Crystal  Space group  System  measured  Method  Result
Ta2VC2  R-3m, no. 166  -  -  DFT (PBEsol)  magnetic moment 0.00 μB/atom
ordered AgIn0.5Al0.5Se2  I-4, no. 82  -  -  r2SCAN+rVV10  crystal density 5.40 g/cm³; energy relative to the most stable decomposition products 1 meV/atom; cohesive energy per atom 3.55 eV per atom
(011) HfTiIr surface  Imma, no. 74  -  -  DFT (r2SCAN)  surface formation energy 2.52 J/m^2
(20-1) Sc2V2C3 surface  C2/m, no. 12  -  -  r2SCAN+rVV10  vacuum work function 3.10 eV
Cs8Cd7In8WF48  Cm, no. 8  -  -  DFT (r2SCAN)  E_f -2.75 eV per atom
Co2VGe  Fm-3m, no. 225  -  -  the study of a magnetic slab (r2SCAN)  surface moment enhancement Δm of the element with the largest magnetic moment -0.17 μ_B
FeRh4Ge2  R-3m, no. 166  -  -  DFT (r2SCAN)  modulus of rigidity (G) 84 GPa; elastic modulus 221 GPa
orthorhombic Sc2Mo3O12  -  lithium at an interstitial site  -  the study of a defect (r2SCAN, against HSE06's band edges, with one trapped carrier's self-interaction removed)  formation energy of the defect with the Fermi level at mid-gap, under growth conditions that favour it -0.68 eV; interstitial E_f at E_F = E_g/2 (elemental chemical potential) -3.31 eV
MgAu  R3m, no. 160  spin polarization neglected  MgAu (Pm-3m): volume 17.31 Å³/atom (diffraction)  DFT (r2SCAN)  average volume per atom 17.9 Å^3/atom
AuInO2  P6_3/mmc, no. 194  -  -  DFT (r2SCAN)  E_f -1.17 eV per atom
Ba3Sr4O7  R-3m, no. 166  -  -  DFT (r2SCAN)  average volume per atom 18.9 Å^3/atom
SrGa2B2O7  Cmcm, no. 63  -  -  the study of doping limits (r2SCAN, against HSE06's band edges)  n-type doping limit (E_CBM − E_F) 0.88 eV
Tl2ZrTe3  C2/m, no. 12  -  -  hybrid DFT (HSE06)  theoretical direct gap E_g^dir 0.76 eV; theoretical fundamental gap including spin–orbit effects 0.40 eV
ScTi2N2  Immm, no. 71  -  -  r2SCAN+rVV10  average volume per atom 12.2 Å^3/atom
PrTi6Sb7O24  P1, no. 1  -  -  DFT (r2SCAN)  modulus of rigidity (G) 43 GPa; elastic modulus 106 GPa
Bi4B6O15  C2/c, no. 15  -  -  r2SCAN+rVV10  average volume per atom 10.2 Å^3/atom
Y2FeSbO7  Imma  -  -  DFT (r2SCAN)  E_f -2.71 eV per atom
(11-20) LuFe2Co surface  R-3m, no. 166  -  -  DFT (r2SCAN)  surface formation energy 2.05 J/m^2
Co8Al16O  R-3m  no spin  -  DFT (r2SCAN)  E_f -0.47 eV per atom
Sc3OsC4  Immm, no. 71  -  volume 11.51 Å³/atom (293 K, diffraction)  DFT (r2SCAN)  average volume per atom 11.5 Å^3/atom
SrCa(O2)2  C2/m  -  -  DFT (r2SCAN)  crystal density 4.09 g/cm³; energy relative to the most stable decomposition products 53 meV/atom; cohesive energy per atom 4.62 eV per atom
Cs2MgF4  I4/mmm, no. 139  -  -  r2SCAN+rVV10  compression modulus 44 GPa
IrAl3  P63/mmc  -  -  DFT (r2SCAN)  modulus of rigidity (G) 63 GPa; elastic modulus 168 GPa
TiTeSe  P3m1, no. 156  -  -  DFT (PBEsol)  logarithmic average phonon frequency ω_log 15.4 meV; London magnetic penetration depth of the defect-free crystal 78 nm; ξ_clean 2776 nm; λ_ep⟨(ħω)²⟩ 132 meV²